Simulation summary

calcium hafnate(11-20) surface in R-3, No. 148, 11.0 Å slab
functional: r²SCAN
ionization potential: 6.33 eV

Pt2S3Se in C2/m, No. 12, 2D sheet, 2 monolayers
functional: OFR2
ionization potential: 5.72 eV

BaCaSi in Pnma, (100) surface, 4.2 Å film
functional: r²SCAN
ionization potential: 2.32 eV

zirconium disulfide(001) surface in Fd-3m, No. 227, 5.1 Å slab
functional: r2SCAN+SOC
ionization potential: 6.27 eV
measured: ZrS2 (P-3m1): ionisation energy 6.9 eV (single crystal, (001) face, photoemission threshold)